Computed values

| crystal | symmetry | system | theory | result | expt. |
|---|---|---|---|---|---|
| WRbB3O8 | #1 | - | HSE06 | calculated Eg (direct) 4.38 eV | - |
| Li2GeWN4 | #31 | temperature: 300 | Boltzmann equation in r2SCAN | r2SCAN BTE lattice thermal conductivity at room temperature, averaged over x, y and z 24.32 W/(m K) | - |
| vanadium diantimonide (VSb2) | #140 | - | r2SCAN+D4 | magnetic moment per atom 0.00 μ_B/atom | - |
| TaCdSbO6 | #149 | - | HSE06 | enthalpy of formation -1.93 eV/atom | - |
| PtLaSi3 | #107 | - | isotropic Eliashberg theory in r2SCAN | superconducting critical temperature Tc from the isotropic Eliashberg equations 0.3 K | - |
| Pb2La6HO | #225 | - | PBEsol | atomic volume 25.6 Å^3/atom | - |
| WNaNF4 | #9 | - | r²SCAN | enthalpy of formation -2.44 eV/atom | - |
| Y2CaTe3 | #164 | - | r2SCAN+rVV10 | enthalpy of formation -1.68 eV/atom | - |
| WDyN2 | #12 | - | PBEsol, quasi-harmonic to first order | αL (directional mean, 300 K, PBEsol) 5.8 ppm/°C; DFT-PBEsol average linear TEC in the range 300–1000 K 7.0 ppm/°C; mode-averaged Grüneisen parameter at room temperature calculated with the PBEsol functional 1.62 | - |
| sodium peroxide (Na2O2) | #194 | - | r²SCAN | atomic volume 12.2 Å^3/atom | Na2O2 (P-62m): volume = 12.48 Å³/atom (diffraction) |
| barium nickel tungstate (Ba2NiWO6) | #225 | - | r2SCAN+U | calculated Eg (direct) 3.69 eV | band gap = 3.2 eV (powder, UV-visible diffuse reflectance) |
| InNa2Sb | #139 | - | r²SCAN | atomic volume 25.8 Å^3/atom | - |
| Li2KSb | #225 | - | r2SCAN, averaged at 300 K | ⟨mh*⟩ 0.438 m0 | - |
| dysprosium chromite (DyCrO3) | #62 | - | r2SCAN+U | atomic volume 10.9 Å^3/atom | volume = 10.97 Å³/atom (diffraction) |
| Pb3TlRb2F9 | #157 | - | at 0 K, PBEsol | largest clamped electro-optic coefficient 6.71 pm/V; largest product of refractive index cubed and clamped Pockels coefficient 36.6 pm/V; maximum clamped EO figure of merit n³r/εr (εr in the field direction) 1.28 pm/V | - |
| CuMnAs2 | #164 | - | r²SCAN | magnetic moment per atom 0.00 μ_B/atom | - |
| Zr2ZnNaF11 | #12 | - | r²SCAN | calculated energy band gap 6.42 eV | - |
| PbCs2Te5 | #140 | temperature: 300 | Boltzmann equation in PET-MAD, on a structure that the potential relaxed and DFT didn't | average lattice thermal conductivity at room temperature from the Boltzmann transport equation with a machine-learned potential 0.34 W/(m K); largest eigenvalue of the κl tensor at room temperature (MLIP + BTE) 0.42 W/(m K); phonon thermal conductivity κph in the direction where it is lowest, from the Boltzmann equation with an ML potential at room temperature 0.30 W/(m K); ratio of maximum to minimum directional lattice thermal conductivity at room temperature from the Boltzmann transport equation with a machine learning interatomic potential 1.38; average isotopically pure lattice thermal conductivity at room temperature (BTE, machine-learning potential) 0.34 W/(m K); mean relative phonon linewidth at room temperature (BTE, machine-learning potential) 5.6 % | - |
| Bi2AcLi3 | #164 | - | r2SCAN+rVV10 | CBM effective mass 0.32 m0 | - |
| neodymium hexaboride (NdB6) | #221 | - | r²SCAN | atomic volume 10.1 Å^3/atom | volume = 10.05 Å³/atom (diffraction) |
| Mo2SrN2 | #166 | - | anisotropic Eliashberg theory in PBEsol | superconducting critical temperature Tc (anisotropic Migdal–Eliashberg) 9.7 K | - |
| SnRb2I2Br4 | #87 | - | DD-RSH-CAM with spin-orbit coupling | calculated energy band gap 2.89 eV | - |
| In3La4 | #220 | - | a learned potential, quasi-harmonic to first order, on a structure that the potential relaxed and DFT didn't | linear thermal expansion coefficient αc at room temperature calculated with a machine learning interatomic potential 11.1 ppm/°C | - |
| Al2Ir3La | #191 | - | PBEsol | ω_log 7.4 meV; defect-free London length λL 55 nm; intrinsic coherence length ξ0 35 nm; superconducting gap anisotropy on the Fermi surface 97 %; λ⟨ω²⟩ 176 meV² | - |